First-principles data

r²SCAN predicts that Ir₂FeGa [P4₂/mmc, #131] has a net magnetic moment μ of 0.56 μ_B/atom.
r2SCAN+U predicts that the (112) surface of Mn3PdF8 [Cmmm] has a surface energy per unit area of 0.64 J m-2.
diffusion Monte Carlo on cohesion (with LDA's fixed nodes) predicts that Be₂PCl [I4̄2d, #122] has a DMC cohesive energy of 3.54 eV/atom.
r²SCAN gives Pt₃Ge [I4/mcm, #140] a mass density of 17.88 g/cc, a cohesive energy per atom of 5.54 eV/atom and a total density of states (TDOS) at EF of 0.169 per eV per atom.
r2SCAN+U gives Cu₂FeAlO₅ [P1̄, #2] an E_f of -1.71 eV/atom.
HSE06 predicts that Cu₂ZrO₄ [I4₁/a, #88] has an E_f of -1.90 eV/atom.
r2SCAN+U gives FeTiO₃F [P2₁, #4] a shear modulus μ of 78 GPa and an elastic modulus (E) of 203 GPa.
r2SCAN+rVV10 gives VSe₅ [C2, #5] a cell volume per atom of 24.6 A^3/atom.
r²SCAN gives LaNb₃Ga₂B₄ [P6̄m2, #187] a mass density of 7.21 g/cc, a decomposition energy ΔEd (compound minus competing phases) of 256 meV/atom, a cohesive energy per atom of 5.94 eV/atom and a total density of states (TDOS) at EF of 0.61 per eV per atom.
r2SCAN+U gives BaCu2(BO3)2 [I-42m] a maximum altermagnetic spin splitting of 0.05 eV, an average altermagnetic (AM) splitting of opposite-spin bands of 0.006 eV and an altermagnetic (AM) stabilisation energy ΔE = min(E_non-AM) − min(EAM) of 0.0 meV per magnetic atom.
r2SCAN+U+rVV10 predicts that MnF₃ [I4₁/a, #88] has a cell volume per atom of 17.4 A^3/atom. When MnF3 (C2/c) is measured, the volume is 12.55 Å³/atom (diffraction).
r²SCAN predicts that Ba₃GaWN₅ [C2/m, #12] (without spin polarization) has a theoretical lowest direct bandgap of 2.20 eV.
r²SCAN predicts that ScHf₂N [Immm, #71] has a cell volume per atom of 17.5 A^3/atom.
r²SCAN predicts that Sr3Y2Si3 [R-3m] has a mass density of 3.00 g/cc, a decomposition energy ΔEd (compound minus competing phases) of 203 meV/atom, a cohesive energy per atom of 3.88 eV/atom and a total density of states (TDOS) at EF of 0.52 per eV per atom.
r²SCAN gives rocksalt-derived Mg₂NbN₃ [C2/m, #12] an optical dielectric constant calculated with r2SCAN of 8.35.
r²SCAN predicts that TaW₂Mn₄B₄ [I4/mmm, #139] has a mass density of 11.71 g/cc, a cohesive energy per atom of 5.91 eV/atom and a total density of states (TDOS) at EF of 0.494 per eV per atom.
HSE06 gives BaGe₂P₂ [P4₂mc, #105] a theoretical band gap of 1.25 eV.
r2SCAN+DMFT at 600 K with a fixed double counting, paramagnetic predicts that Fe₇CoB₁₆ [Pm, #6] (double counting: fixed, bands: r2scan, kelvin: 600) has a paramagnetic DMFT band gap of 0.0 eV, a DMFT quasiparticle mass enhancement m*/mb of 1.25, a Sommerfeld parameter γ per f.u. in dynamical mean-field theory (DMFT) of 20.5 mJ/(mol K²), a largest PM-state long-lived site magnetic moment along one axis calculated with DMFT of 0.22 μ_B and a maximum instantaneous local moment along a single axis (DMFT) of 1.65 μ_B.
r²SCAN gives MnZrGeN₃ [P1̄, #2] a largest local moment of 3.65 μ_B, a magnetic polarization J of 0.00 T and an E(lowest non-FM order) − E(FM) of -281 meV per magnetic atom.
r2SCAN+U gives ZnMo4O8 [C2] (remark: not an altermagnet) a current spin polarization along the optimal direction of 0.00 %, a maximum altermagnetic spin splitting of 0.00 eV and an average altermagnetic (AM) splitting of opposite-spin bands of 0.000 eV.
r2SCANh gives Mo₂Si₂O₇ [C2/m, #12] a theoretical lowest direct bandgap of 3.33 eV, a mass density of 4.68 g/cc and a decomposition energy ΔEd (compound minus competing phases) of 99 meV/atom.
r2SCAN+rVV10 predicts that LiMg₂AlTe₄ [I4̄2m, #121] has a net magnetic moment μ of 0.00 μ_B/atom.
r2SCAN+rVV10 predicts that CrCl₂ [Cmc2₁, #36] has a theoretical band gap of 1.21 eV.
r²SCAN predicts that Ca3MnN3 [P63/m] has a B0 of 88 GPa.
r²SCAN predicts that VCrMn₄Co₆B₆(001) surface [Pmm2, #25] has a surface energy per unit area of 2.83 J m-2.
HSE06 fit to orders, Monte Carlo gives Gd₂Mn₂O₇ [Fd3̄m, #227] (couplings: orders-hse06, transition: Curie, tesla: 5) a Curie temperature from HSE06 energy mapping of 65 K.
the RPA on two polymorphs gives Al2O3 [Pbcn] a RPA correction to the energy relative to the starting structure of 0.0 meV/atom and an E_RPA − E_RPA(start) of 0.0 meV/atom.
PBEsol gives HfW₄C₅ [R3m, #160] (compare: mixture) a PBEsol equilibrium volume of 10.65 A^3/atom and a PBEsol formation enthalpy ΔHf at 0 K of -0.297 eV/atom.
r²SCAN gives Ca₅Zr₃Ge₆SiTeO₂₈ [P1, #1] an E_f of -2.64 eV/atom.
r²SCAN gives InTaN [P3m1, #156] a cell volume per atom of 15.7 A^3/atom.
PBEsol gives Li₃Co₄Ni₃Ga₈ [Cmmm, #65] a cell volume per atom of 11.9 A^3/atom.
r²SCAN predicts that Ir₃V₂O₁₀ [P4₂/mnm, #136] has a cell volume per atom of 10.3 A^3/atom.